DFT results

NiAs-type IrSn, at 1.5 GPa by PET-OMat-S (machine-learned potential) => volume 19.7 Å³ per atom; vs experiment: IrSn (P63/mmc) at ambient pressure: volume 19.05 Å³/atom (diffraction)
AgHfZn4 (P6/mmm) by hybrid DFT (HSE06) (remark: doubtful: it includes the strain energy of another functional's geometry) => formation energy -0.12 eV per atom
Al2AsB4P5 (Cm) by hybrid DFT (HSE06) => volume 14.7 Å³ per atom
La3LuS4 (Cmmm) by DFT-PBEsol => phonon-limited resistivity at 300 K 19.0 μΩ cm
Hf-Ru-Rh compound Hf2RuRh (Fm-3m), on the lattice of Ti2RuRh by DFT (LDA) => density of states within about 0.2 eV of the Fermi level 0.594 states/eV per atom, mean Fermi velocity 5.157 10⁵ m/s
CuSiO3 (copper(II) metasilicate) (Pmma), +3% uniaxial strain along [010], other dimensions held by rVV10 (remark: not the ground state) => lowest optical phonon at the zone centre (negative if imaginary) 39.15 cm⁻¹
KNa2O3PS (Cm), -0.5% biaxial strain in the (001) plane by r2SCAN+D3(BJ) => mean electronic relative permittivity 2.650, long-wavelength refractive index (mean over directions) 1.628
Ta4CP2N (P-3m1), on the lattice of V4CP2N by DFT-PBEsol => calculated band gap 0.00 eV
MgSiO3 post-perovskite (Cmcm), -2% uniaxial strain along [010] by DFT (r2SCAN) => lowest optical phonon at the zone centre (negative if imaginary) 221.1 cm⁻¹, mean lattice thermal conductivity at 300 K 18.70 W/(m K), mean lattice thermal conductivity at 300 K with a single isotope of each element 19.06 W/(m K); vs experiment: unstrained MgSiO3 (enstatite, Pbca): thermal conductivity 4.34 W/(m K) (293 K)
vanadium zinc indium nitride (V4ZnInN2) (P-6m2) by DFT-PBEsol => formation energy -0.74 eV per atom
Y-Ir-In compound Y2Ir2In (Immm), +3% biaxial strain in the (100) plane, other dimensions held by hybrid DFT (HSE06) => calculated band gap 0.00 eV
C (carbon) (Fd-3m), -1% uniaxial strain along [110] by GFN1-xTB (tight binding) => volume 5.5 Å³ per atom; vs experiment: unstrained C (Fd-3m): volume 5.67 Å³/atom (diffraction)
yttrium platinum phosphide (YPtP2) (I-4m2) by SOGGA11 => density of states within about 0.2 eV of the Fermi level 0.314 states/eV per atom, mean Fermi velocity 6.628 10⁵ m/s, Drude plasma energy (mean over directions) 4.572 eV, Drude plasma energy (in the basal plane) 4.420 eV, Drude plasma energy (along c) 4.863 eV, resistivity times mean free path, ρλ (mean over directions) 16.78 10⁻¹⁶ Ω m²
Cr3Si-type Nb3Rh by DFT (r2SCAN) => bulk modulus 214 GPa
Ti-Ni compound TiNi2 (Fd-3m), -1.6% uniaxial strain along [001] by DFT-PBEsol => volume 12.0 Å³ per atom
sodium manganese tin bromide (Na2MnSnBr6) (R3) by rSCAN => magnetic moment 0.50 μB per atom
magnesium platinum phosphide (MgPt5P) (P4/mmm) by hybrid DFT (HSE06) => volume 15.1 Å³ per atom
Hf-Ni compound HfNi5 (Cmmm), -1.5% biaxial strain in the (100) plane by DFT-PBEsol (remark: doubtful: the average over energy may be far from the value at the Fermi level itself, and can even change the other way) => density of states within about 0.2 eV of the Fermi level 1.006 states/eV per atom
BiSeBr (bismuth selenide bromide) (R3m) by HSE06+D3(BJ) => formation energy -0.67 eV per atom
GeO8Si2Sn (C2/m) by DFT-PBEsol => transverse speed of sound in a polycrystal 5.105 km/s, elastic Debye temperature 804.0 K
Pb3S2Se3Sn2 (R3m) by hybrid DFT (HSE06) => volume 27.4 Å³ per atom
Ge2S10Sn3 (P-3m1) by DFT (r2SCAN) => calculated band gap 0.91 eV
At2Cl2Cs2Pb (I4/mmm), at 1.5 GPa by HSE12s => calculated band gap 2.83 eV
hexagonal boron nitride, +1.2% shear strain between [11-20] and [0001] by TASK => calculated band gap 5.83 eV; vs experiment: unstrained BN (hexagonal, P63/mmc): band gap 6.4 eV (approximate)
CsH2I (Pmmn) by HSE06+D3 (remark: without LO-TO splitting) => highest zone-center phonon 4342 cm⁻¹
Ti2Ge (I4/mmm) by DFT-PBEsol => formation energy -0.55 eV per atom
PdAg2F6 (P-31m) by DFT (r2SCAN) => formation energy -1.44 eV per atom
NiTa7 (P4/mmm), on the lattice of TiTa7 by DFT (r2SCAN) => density of states within about 0.2 eV of the Fermi level 0.763 states/eV per atom
Ga3P2Se (Immm) by DFT-PBEsol => calculated band gap 0.00 eV
Ag2AsO8PSr2 (Amm2) by PBEsol+D3(BJ) (remark: doubtful: it includes the strain energy of another functional's geometry) => formation energy -1.90 eV per atom
MgGa2Se4 (magnesium gallium selenide) (R-3m) by HSE06+D3(BJ) => calculated smallest direct gap 1.313 eV; vs experiment: band gap 2.2 eV (290 K, optical absorption)
F2NbS2 (P-1) by DFT (LDA) => electron effective mass 2.06 electron masses